In experiments on GaAl2N3 (alloy, P63mc), the band gap is 4.87 eV (film, optical transmittance and reflectance). GaAl2N3 in Cmc21 (-2.4% biaxial strain in the (001) plane) was studied in HSE06@PBE, where its theoretical bandgap equals 4.86 eV.

Within HSE06@PBE, GeBi2Sb2Te7 in P3m1 (+1.5% biaxial strain in the (0001) plane) (remark: doubtful: the step to a band edge, which was taken from another method's bands, may not hold here) is found to have a theoretical bandgap of 0.37 eV.

Within HSE06@PBE, tetragonal ZnSnO2 (zinc tin oxide) in P4mm is found to have a theoretical bandgap of 2.19 eV.

Ge3Si3N8 in Cc (-1.2% biaxial strain in the (001) plane) was studied in HSE06@PBE, where its theoretical bandgap equals 4.93 eV.

Within DFT-LDA, trigonal HgZn3S4 (mercury zinc sulfide) in P3m1 is found to have a theoretical bandgap of 0.71 eV.

Within HSE03, rhombohedral Au2CdMnCl6 (gold cadmium manganese chloride) in R3 is found to have a theoretical bandgap of 2.70 eV.

rhombohedral In2NAs in R3m (+1.6% equibiaxial strain in (0001), other strain components zero) was studied in DFT (PBE), where its theoretical bandgap equals 0.00 eV.

Within DFT (PBEsol), cubic Cu4NCl in P-43m is found to have a theoretical bandgap of 0.87 eV.

Within DFT-LDA, In3GaTe4 in I422 (remark: doubtful: the gap is so narrow that the bands may be crossed or inverted) is found to have a theoretical bandgap of 0.03 eV.

triclinic NiTa2O6 (nickel tantalate) in P-1 was studied in PBEsol0, where its theoretical bandgap equals 4.77 eV.

A two-dimensional crystal of W3MoS7Te (biaxial strain ε∥ = +2.4%) was studied in HSE06@PBE, where its theoretical bandgap equals 1.60 eV.

Within WC, trigonal Ge2Sb2Se5 in P-3m1 is found to have a theoretical bandgap of 0.00 eV.

Within DFT (PBEsol), monoclinic HfCl4 (hafnium tetrachloride) in P2/c (sheared by +6.75% between the [010] and [001] axes) is found to have a theoretical bandgap of 3.79 eV.

Within HSE06@PBE, lanthanum zirconate pyrochlore (-3% strain along the [110] axis, no transverse cell relaxation) is found to have a theoretical bandgap of 5.59 eV.

Experimentally, SnSSe (alloy, P-3m1) has a band gap of 1.59 eV (nanostructure, diffuse reflectance). Within GW (G₀W₀@PBE), trigonal SnSSe in P-3m1 (+0.5% (0001) biaxial strain) is found to have a theoretical bandgap of 1.26 eV.

In experiments on Ag (Fm-3m), the band gap is 0 eV (a metal, no gap). Within rVV10, fcc silver is found to have a theoretical bandgap of 0.00 eV.

Within HSE06+D3(BJ), trigonal CdPbSeTe in P3m1 is found to have a theoretical bandgap of 1.23 eV.

Within DFT (PBEsol), orthorhombic HfNbTi2Si4 (hafnium niobium titanium silicide) in Pmmm (pressure: 7.5 GPa) is found to have a theoretical bandgap of 0.00 eV.

YScSi2O7 in C2 (+3% biaxial strain in the (010) plane, other dimensions held) was studied in rSCAN, where its theoretical bandgap equals 4.96 eV.

CaMnSe2 in I41/amd was studied in r2SCAN meta-GGA, where its theoretical bandgap equals 1.70 eV.

Within DFT (PBE), SnPbSi6 in R3m (-1.5% biaxial strain in the (0001) plane, other dimensions held) is found to have a theoretical bandgap of 0.00 eV.

Within r2SCAN meta-GGA, YCd in Pm-3m is found to have a theoretical bandgap of 0.00 eV.

tetragonal SrAl2ZrO6 (strontium aluminum zirconium oxide) in I-42m (pressure: 10 GPa) was studied in PBE0@PBE, where its theoretical bandgap equals 5.44 eV.

orthorhombic Pb2BiTaO6 (lead bismuth tantalum oxide) in Pmm2 was studied in r2SCANh, where its theoretical bandgap equals 2.21 eV.